DFT results

| compound | symmetry | case | theory | remark | result | experiment |
|---|---|---|---|---|---|---|
| TiNbSi2 | Immm, orthorhombic | (001) plane strained biaxially by +1% | PET-MAD-S 1.6 (machine-learned potential) | - | V/N 15 Å³ per atom | - |
| PtNi3GeSi3 | Pm, monoclinic | (001) plane strained biaxially by -2.4% | DFT-PBE | - | longest Si–neighbour distance in the first coordination sphere 2.668 Å; lattice strain perpendicular to the (001) planes 2.634 % | - |
| AgCu2Al | P3m1 | - | EAM (force field) | - | lowest zone-centre optic mode frequency (negative when imaginary) 23.15 1/cm | - |
| Sc2GeSb2Se7 | P-3m1, trigonal | - | DFT (LDA) | - | ΔEf -0.8 eV per atom | - |
| rock-salt AgCl | Fm-3m | +1% biaxial strain in the (001) plane | DFT (LDA) | - | static εr 12 | unstrained AgCl (Fm-3m): static permittivity 11.15 (298 K) |
| MnFePtCo | P4mm | +1.2% biaxial strain in the (100) plane | DFT-PBEsol | doubtful | c-axis length 6.649 Å; ρ_calc 12.04 g/cc; mean nearest-neighbour distance 2.493 Å; shortest Co–neighbor distance in the first coordination shell 2.410 Å; longest Co–neighbour distance in the first coordination sphere 2.782 Å; lattice strain perpendicular to the (100) planes -1.067 % | - |
| Al5P4As | Cm, monoclinic | - | HSE06@PBE | - | computed band-gap energy 2.2 eV | - |
| CdMg3S4 | P3m1, trigonal | - | DFT-PBEsol | - | V/N 23 Å³ per atom | - |
| Sb2SeTe2 | - | sheet | HSE06@PBE | doubtful | E_vac − E_CBM 3.8 eV | - |
| orthorhombic FeSe | Cmme, orthorhombic | (001) plane strained biaxially by +0.75% | r²SCAN+rVV10 | - | net magnetic moment μ 0.0 μB/atom | - |
| LaCuOS | P4/nmm, tetragonal | (001) plane strained biaxially by -1% | PET-OMAD-S (machine-learned potential) | - | elastic strain energy 1.957 meV per atom; mean in-plane stress σ∥ (positive = tensile) -1.917 GPa | - |
| SnGeS2 | Pmn21 | - | rev-vdW-DF2 | - | ρ_calc 4.677 g/cc; mean nearest-neighbour distance 2.556 Å; unit-cell parameter a 3.850 Å; b lattice parameter 10.89 Å; c-axis length 4.325 Å; mean distance between the sulfur site and the 3 closest atoms 2.575 Å | - |
| SrPbCuO3 | Imm2, orthorhombic | under 5 GPa pressure | PBE+D3 | - | computed band-gap energy 0.0 eV | - |
| BaAl4Si3 | P4/mmm, tetragonal | with the lattice vectors of BaMg4Si3 | DFT (LDA) | - | DOS near EF (about ±0.2 eV) 0.360 states/eV per atom | - |
| inverse perovskite Ba3PbO | Pm-3m, cubic | - | vdW-DF-cx | - | V/N 32 Å³ per atom | volume 32.54 Å³/atom (diffraction) |
| BiMn2VO7 | Cm, monoclinic | +2% (001) biaxial strain, out-of-plane dimension fixed | LAK | - | maximum local spin moment 3.792 μB | - |
| Pb3SSe2 | C2/m, monoclinic | - | r²SCAN+rVV10 | - | ΔEf -0.7 eV per atom | - |
| Tl4AgAlH8 | Cmmm | - | PET-MAD-S 1.6 (machine-learned potential) | - | V/N 18 Å³ per atom | - |
| Zr2NiZnAl2 | C2/m, monoclinic | - | PET-OMAD-S (machine-learned potential) | - | V/N 16 Å³ per atom | - |
| Na2CoAlO4 | C2/m, monoclinic | uniaxial ε_[001] = -2.4%, ε⊥ = 0 | PET-MAD-S 1.6 (machine-learned potential) | - | elastic strain energy 5.570 meV per atom; uniaxial tensile stress (negative in compression) -8.169 GPa | - |
| MoP | P63/mmc | started as P63/mmc | PW91 | - | DOS near EF (about ±0.4 eV) 0.415 states/eV per atom | - |
| ScNbB4 | Pmmm, orthorhombic | - | DFT-PBE | - | V/N 9 Å³ per atom | - |
| monoclinic HfO2 | P21/c | - | LAK | doubtful: it includes the strain energy of another functional's geometry | ΔEf -3.9 eV per atom | formation enthalpy -1113 kJ/mol, or -3.845 eV/atom (monoclinic, 298 K) |
| Ba2HfZrTe6 | P-3m1, trigonal | under 3 GPa pressure | DFT-PBE | - | DOS near EF (about ±0.2 eV) 0.387 states/eV per atom | - |
| ZrSnH4 | R-3m, rhombohedral | - | DFT-PBE | - | total density of states (TDOS) at EF 0.308 states/eV per atom | - |
| Ba2ScTaO6 | P4/mmm, tetragonal | uniaxial ε_[100] = +1.5%, ε⊥ = 0 | rSCAN | - | computed minimum direct band gap 1.621 eV | unstrained Ba2ScTaO6 (Fm-3m): band gap 4.66 eV (powder, diffuse reflectance) |
| Te-I | - | +1.5% (10-10) biaxial strain, out-of-plane dimension fixed | PBE+D3(BJ) | - | lowest zone-centre optic mode frequency (negative when imaginary) 78.43 1/cm | - |
| K3InCl6 | Fm-3m | - | DFT-r2SCAN | - | V/N 32 Å³ per atom | K3InCl6 (P21/c): volume 27.65 Å³/atom (295 K, diffraction) |
| InGa2N2Bi | P3m1 | - | PET-OMAD-S (machine-learned potential) | - | ΔEf -0.1 eV per atom | - |
| RbAlO2 | Fd-3m, cubic | - | GLLB-SC | - | computed band-gap energy 7.2 eV | - |
| CdSn3O4 | P4mm, tetragonal | with the lattice vectors of MgSn3O4 | DFT (LDA) | - | computed band-gap energy 0.2 eV | - |
| SnPtS4 | - | two-dimensional structure, biaxially strained in plane by +1% | PW91 | - | E_vac − E_CBM 5.0 eV | - |